Experimentally, HgSe (F-43m) has a = 6.08 Å. zinc-blende HgSe [F-43m] was studied in RPBE, where its a equals 6.354 Å.
In the lab, Hf2Au (I4/mmm) shows a = 3.231, c = 11.606 Å (X-ray powder diffraction). Within revPBE, Hf2Au [I4/mmm] is found to have an a of 3.266 Å and a lattice parameter c of 11.814 Å.
As measured, Ru2MnGe (Fm-3m) has a = 5.985 Å (powder). Ru2MnGe [Fm-3m] was studied in LAK, where its a equals 6.061 Å.
As measured, Na2ZnSn2S6 (Fdd2) has a = 12.951, b = 23.58, c = 7.285 Å (293 K, diffraction, on the paper's own axes). Na2ZnSn2S6 [Fdd2] was studied in DFT (LDA), where its a equals 12.823 Å, its b lattice parameter equals 23.042 Å and its lattice parameter c equals 7.094 Å.
Experiment gives Tl2CdSnSe4 (I-42m) a = 8.049, c = 6.857 Å (polycrystal, powder X-ray diffraction). Within SCAN, Tl2CdSnSe4 [I-42m] is found to have an a of 8.129 Å and a lattice parameter c of 6.908 Å.
In the lab, GdPd3 (Pm-3m) shows a = 4.08 Å (diffraction). GdPd3 [Pm-3m] was studied in HSEsol, where its a equals 4.072 Å.
When GdB6 (Pm-3m) is measured, a = 4.13 Å (CaB6 type (D21)). Within rVV10, GdB6 [Pm-3m] is found to have an a of 4.116 Å.
Experiment gives GdPdBi (F-43m) a = 6.68 Å (single crystal, XRD on crystal facets). Within revPBE, GdPdBi [F-43m] is found to have an a of 6.829 Å.